Computed values

BAl2As3 (space group Imm2)
functional: GLLB-SC
calculated smallest valence-to-conduction band gap at the same k-point: 1.632 eV

rock-salt LiI
functional: GW (G₀W₀@PBE)
calculated smallest valence-to-conduction band gap at the same k-point: 6.103 eV
lab value: band gap 6.1 eV (NaCl structure)

InGaN<sub>2</sub> (space group R3m, rhombohedral)
functional: HSE06
calculated smallest valence-to-conduction band gap at the same k-point: 1.274 eV
lab value: In0.5Ga0.5N (alloy, wurtzite, P63mc): band gap 1.75 eV (film, 295 K, optical absorption)

Al<sub>2</sub>PSb (space group P-4m2, tetragonal), uniaxial ε_[110] = +2.4%, ε<sub>⊥</sub> = 0
functional: GW (G₀W₀@PBE)
calculated smallest valence-to-conduction band gap at the same k-point: 1.163 eV

GaAlN<sub>2</sub> (space group R3m, rhombohedral), under biaxial strain of +1.6% in the (0001) plane
functional: PBE0@PBE
calculated smallest valence-to-conduction band gap at the same k-point: 4.473 eV

wurtzite BP
functional: LDA
calculated smallest valence-to-conduction band gap at the same k-point: 2.729 eV
lab value: BP (F-43m): smallest direct gap 4.25 eV (film, photo- and electroreflectance)

MgGeN<sub>2</sub> (space group R3m, rhombohedral)
functional: PBEsol
calculated smallest valence-to-conduction band gap at the same k-point: 0.249 eV
lab value: MgGeN2 (Pna21): band gap 4.28 eV (film, optical transmittance)

BaMg<sub>2</sub>Sb<sub>2</sub> (space group P-3m1, trigonal), keeping the BaMg<sub>2</sub>Bi<sub>2</sub> lattice
functional: PBEsol
calculated smallest valence-to-conduction band gap at the same k-point: 1.374 eV

InScN2 (space group P-4m2)
functional: MS2
calculated smallest valence-to-conduction band gap at the same k-point: 1.912 eV

rhombohedral Al<sub>4</sub>C<sub>3</sub>, under uniaxial strain of +1.5% in the [0001] direction
functional: PBEsol
calculated smallest valence-to-conduction band gap at the same k-point: 1.911 eV

CaMg2Bi2 (space group P-3m1), at 4 GPa
functional: LDA
calculated smallest valence-to-conduction band gap at the same k-point: 1.016 eV

BN (space group F-43m, cubic), under an applied pressure of 2 GPa
functional: PBE+D3
calculated smallest valence-to-conduction band gap at the same k-point: 8.857 eV
lab value: BN (hexagonal (h-BN), P63/mmc): smallest direct gap 6.4 eV (film, 300 K, photocurrent spectroscopy)

In<sub>2</sub>AlP<sub>2</sub>As (space group I-4m2, tetragonal)
functional: HSE06
calculated smallest valence-to-conduction band gap at the same k-point: 1.738 eV

C (space group Fd-3m), -1.6% biaxial strain in the (001) plane
functional: GW (G₀W₀@PBE)
calculated smallest valence-to-conduction band gap at the same k-point: 7.277 eV
lab value: unstrained C (Fd-3m): smallest direct gap 7.3 eV (ultraviolet reflectance with Kramers-Kronig analysis)

marcasite-type FeP<sub>2</sub>
functional: r2SCAN
calculated smallest valence-to-conduction band gap at the same k-point: 0.934 eV

vacancy-ordered double perovskite Rb<sub>2</sub>SnCl<sub>6</sub> (space group Fm-3m, cubic), under an applied pressure of 0.5 GPa
functional: SCAN
calculated smallest valence-to-conduction band gap at the same k-point: 2.948 eV
lab value: Rb2SnCl6 (Fm-3m) at ambient pressure: optical gap 4.42 eV (powder, diffuse reflectance)